compound; symmetry; expt.; theory; remark; enthalpy of formation [eV atom⁻¹]
BaSrCu2Zn2; P-3m1; -; r2SCAN+SOC; -; -0.12
CaIrSn; P4/nmm; -; r2SCAN+SOC; -; -0.59
BaSrZnMoO6; F-43m; -; DFT-LDA; -; -2.85
LaNiAl4Ge2; R-3m; -; SevenNet-l3i5 (machine-learned potential); -; -0.52
ScHfTi2O4; P2/m; -; DFT-LDA; doubtful: it includes the strain energy of another functional's geometry; -2.83
CdSnO2; I-42d; -; HSE; -; -0.83
YPt5As; P4/mmm; -; vdW-DF3-opt2; doubtful: it includes the strain energy of another functional's geometry; -0.70
CaH4Se2Br2; C2/m; -; GGA-PBEsol; -; -0.68
Mn3CoB2; Fmm2; -; r2SCAN+rVV10; -; -0.29
LiN3 (lithium azide); I4/mcm; LiN3 (C2/m): formation enthalpy = 10.79 kJ/mol (thermochemical measurement); r²SCAN; -; -0.06
KLiSe; Pnma; -; r2SCAN+rVV10; -; -1.37
Au2CuAl; P4/mmm; -; GGA-PBEsol; -; -0.27
SrScSn; P4/nmm; -; PET-OMAD-S (machine-learned potential); -; -0.62
Sc3B4; Immm; -; GGA-PBEsol; -; -0.70
LuAg2In; Fm-3m; -; PET-OMAD-S (machine-learned potential); -; -0.32
Ta3CrMo2; P4/mmm; -; HSE; -; 0.03